- ZrAgCuSn (F-43m): r2SCAN ρ 8.717 g/cm³, average distance from each atom to its closest neighbor 2.868 angstrom, cell length a 6.623 angstrom, average distance from the Ag site to its 8 nearest neighbors 2.868 angstrom
- MgSn2 (P-62m): r2SCAN ρ 5.793 g/cm³, average distance from each atom to its closest neighbor 3.218 angstrom, cell length a 5.775 angstrom, c-axis lattice parameter 5.194 angstrom, average distance from the Sn site to its 12 nearest neighbors 3.293 angstrom
- tetragonal ordered Cd0.5Zn0.5Ga3 (P4/mmm): r2SCAN ρ 6.861 g/cm³, average distance from each atom to its closest neighbor 2.883 angstrom, cell length a 4.167 angstrom, c-axis lattice parameter 8.311 angstrom, average distance from the Cd site to its 12 nearest neighbors 2.999 angstrom
- tetragonal Ga4HfSb4Ti3 (I4mm): r2SCAN ρ 7.610 g/cm³, average distance from each atom to its closest neighbor 2.761 angstrom, cell length a 5.356 angstrom, c-axis lattice parameter 16.55 angstrom, average nearest-neighbor distance around Ti (CN = 9) 2.860 angstrom, average nearest-neighbor distance around Hf (CN = 9) 2.910 angstrom
- orthorhombic CsCu2F3 (Immm): r2SCAN ρ 5.223 g/cm³, average distance from each atom to its closest neighbor 2.155 angstrom, cell parameter along the b axis 4.593 angstrom, average distance from the Cu site to its 5 nearest neighbors 2.231 angstrom
- tetragonal AgCu5Ru2 (P4/mmm): r2SCAN ρ 10.14 g/cm³, average distance from each atom to its closest neighbor 2.538 angstrom, cell length a 4.451 angstrom, c-axis lattice parameter 5.190 angstrom, average distance from the Ru site to its 12 nearest neighbors 2.675 angstrom
- scheelite-type lead(II) tungstate, initial space group C2/c: r2SCAN ρ 8.363 g/cm³, average distance from each atom to its closest neighbor 1.925 angstrom, cell length a 5.481 angstrom, c-axis lattice parameter 12.03 angstrom, minimum nearest-neighbour distance for W 1.787 angstrom; vs measured: density 8.28 g/cm³ (tetragonal), a = 5.459, c = 12.042 Å (scheelite, single crystal, x-ray diffraction)
- As2O2Se (I4/mmm): r2SCAN ρ 6.081 g/cm³, average distance from each atom to its closest neighbor 2.290 angstrom, cell length a 3.573 angstrom, c-axis lattice parameter 11.16 angstrom, average distance from the As site to its 4 nearest neighbors 2.104 angstrom
- tetragonal Cd3S4Sr (P4/mmm): r2SCAN ρ 5.170 g/cm³, average distance from each atom to its closest neighbor 2.682 angstrom, cell length a 4.015 angstrom, c-axis lattice parameter 11.02 angstrom, average distance from the Cd site to its 6 nearest neighbors 2.794 angstrom
- In3BiTa4O16 (P1): r2SCAN ρ 8.498 g/cm³, average distance from each atom to its closest neighbor 1.967 angstrom, cell length a 5.273 angstrom, cell parameter along the b axis 7.564 angstrom, c-axis lattice parameter 7.643 angstrom, average nearest-neighbor distance around Bi (CN = 7) 2.437 angstrom
- trigonal Ga5InN5Sb (P3m1): r2SCAN ρ 6.065 g/cm³, average distance from each atom to its closest neighbor 2.024 angstrom, cell length a 3.235 angstrom, c-axis lattice parameter 19.80 angstrom, average distance from the N site to its 4 nearest neighbors 1.993 angstrom
- Sc3RhNi2 (P4/mmm): r2SCAN ρ 6.177 g/cm³, average distance from each atom to its closest neighbor 2.737 angstrom, average distance from the Rh site to its 14 nearest neighbors 2.948 angstrom
- monoclinic O4S3SeTe4 (Cm): r2SCAN+D3(BJ) ρ 5.367 g/cm³, average distance from each atom to its closest neighbor 2.128 angstrom, cell length a 8.567 angstrom, cell parameter along the b axis 7.210 angstrom, c-axis lattice parameter 8.282 angstrom, lattice parameter β (conventional cell) 115.0 deg
- tetragonal Au2InSn3 (P-4m2): r2SCAN ρ 9.645 g/cm³, average distance from each atom to its closest neighbor 2.889 angstrom, cell length a 4.732 angstrom, c-axis lattice parameter 6.649 angstrom, average distance from the Sn site to its first coordination shell 3.042 angstrom
- V5Ge (Cmmm): r2SCAN ρ 6.801 g/cm³, average distance from each atom to its closest neighbor 2.557 angstrom, cell length a 4.134 angstrom, cell parameter along the b axis 12.31 angstrom, c-axis lattice parameter 3.141 angstrom, average distance from the V site to its first coordination shell 2.737 angstrom
- rhombohedral S6SbScZn2 (R3): r2SCAN ρ 4.060 g/cm³, average distance from each atom to its closest neighbor 2.440 angstrom, cell length a 6.354 angstrom, c-axis lattice parameter 17.19 angstrom, average nearest-neighbor distance around S (CN = 3) 2.508 angstrom